DFT results

According to DFT (PBEsol), Zr$_{8}$In$_{4}$Cd$_{3}$Ga [I4/mmm, no. 139] (-0.5% uniaxial strain along [001]) has an average volume per atom of 20.6 A^3/atom.

At the vdW-DF-C09 level, Ag2MnF6 [C2/m] (remark: doubtful: it includes the strain energy of another functional's geometry) shows a formation energy of -1.86 eV per atom.

According to DFT-LDA, AuGaTe$_{2}$ [I4/mcm, no. 140] has an electronic density of states near the Fermi level (within about 0.2 eV) of 0.581 states/eV per atom.

According to DFT (PBEsol), CaRhO$_{6}$Br [P312, no. 149] (on the lattice of SrRhO6Br) has an elastic modulus C$_{13}$ of 23.77 GPa, an elastic modulus C$_{33}$ of 87.03 GPa, an elastic modulus C$_{44}$ of 23.18 GPa, a Poisson's ratio (Voigt–Reuss–Hill average) of 0.265, a longitudinal wave velocity of the polycrystalline aggregate of 5.389 km s⁻¹ and a polycrystalline transverse sound velocity of 3.046 km s⁻¹.

According to SevenNet-0+D3(BJ) (machine-learned potential), CdSnO$_{3}$ [R$\bar{3}$c, no. 167] has an average volume per atom of 12.6 A^3/atom.

At the DFT-LDA level, CsCl-type SrTe (at 3 GPa) (remark: doubtful: the gap is so narrow that the bands may be crossed or inverted) shows a theoretical bandgap of 0.04 eV. When SrTe (Fm-3m) at ambient pressure is measured, the smallest direct gap is 3.6 eV (optical spectroscopy).

According to AM05, Co$_{3}$CuAl$_{4}$ [P4/mmm, no. 123] (-1.2% uniaxial strain along [100]) has an electronic density of states near the Fermi level (within about 0.2 eV) of 0.383 states/eV per atom.

At the r2SCAN meta-GGA level, O3-NaScO$_{2}$ (remark: doubtful: two programs disagree under PBEsol) shows a theoretical bandgap of 4.55 eV.

According to DFT-LDA, Cs$_{2}$RbAgF$_{6}$ [Fm$\bar{3}$m, no. 225] has a formation energy of -2.42 eV per atom.

According to r2SCAN meta-GGA, NbMoCo$_{6}$ [P4/mmm, no. 123] has a bulk modulus of 219 GPa.

At the r2SCAN meta-GGA level, NaLiTlPO$_{4}$ [I$\bar{4}$, no. 82] (remark: doubtful) shows a hole conductivity effective mass (directional harmonic mean) of 1.093 m₀.

At the DFT-LDA level, V$_{2}$Ga [Cmcm, no. 63] (remark: doubtful: the cells may differ in a second way, such as a distortion that only some of them made, so their differences needn't come from the stated change) shows a formation energy of -0.22 eV per atom.

According to OFR2, ZrWSe$_{2}$Te$_{2}$ [P$\bar{3}$m1, no. 164] (remark: doubtful: it includes the strain energy of another functional's geometry) has a formation energy of -0.53 eV per atom.

According to r2SCAN meta-GGA, PuSi$_{3}$ [Pm$\bar{3}$m, no. 221] (remark: not the ground state; doubtful) has a min. optical phonon freq. at Γ (imag. as negative) of 123.3 cm-1.

According to MS2, Ni$_{2}$HfGe$_{2}$ [I4/mmm, no. 139] has a theoretical bandgap of 0.00 eV.

At the HSE06+D3 level, CO$_{2}$-III (at 2 GPa) shows an electron effective mass m* of 0.71 m₀.

At the HSE06+D3 level, PNO$_{2}$F$_{6}$ [C2/m, no. 12] (at 1 GPa) shows a unit cell dimension a of 8.574 Å, a lattice parameter b of 5.611 Å, a lattice constant c of 4.840 Å, a volumetric mass density of 2.724 g/cm^3, a mean nearest-neighbour distance of 1.464 Å and a min. O–1NN distance of 1.122 Å.

According to HSE03, Pt4In [Imma] has a theoretical bandgap of 0.00 eV.

At the r2SCAN meta-GGA level, Fe$_{4}$Ni$_{3}$ [I4/mmm, no. 139] (-1.2% uniaxial strain along [001]) shows a theoretical bandgap of 0.00 eV.

According to rev-vdW-DF2, In$_{3}$GaS$_{4}$ [Cm, no. 8] (+1% biaxial strain in the (100) plane) has an electron effective mass m* of 0.12 m₀.

According to BLYP+D3, 36H-SiC has a theoretical minimum direct band gap of 3.244 eV. Experiment gives SiC (3C, F-43m) a smallest direct gap of 6.0 eV (298 K).

At the MACE-MPA-0 (machine-learned potential) level, HfTa$_{4}$MoSi$_{4}$ [P4/m, no. 83] shows a formation energy of -0.57 eV per atom.

According to MACE-MPA-0 (machine-learned potential), SrZnGe$_{2}$O$_{6}$ [R$\bar{3}$, no. 148] has an elastic modulus C$_{44}$ of 25.00 GPa, a Poisson's ratio (Voigt–Reuss–Hill average) of 0.307, a longitudinal wave velocity of the polycrystalline aggregate of 5.943 km s⁻¹, a polycrystalline transverse sound velocity of 3.135 km s⁻¹ and a Debye temperature (elastic) of 436.2 K.

According to r2SCAN meta-GGA, InGaSe$_{2}$ [Fd$\bar{3}$m, no. 227] has a volumetric mass density of 6.080 g/cm^3, a mean nearest-neighbour distance of 2.845 Å and a unit cell dimension a of 11.44 Å.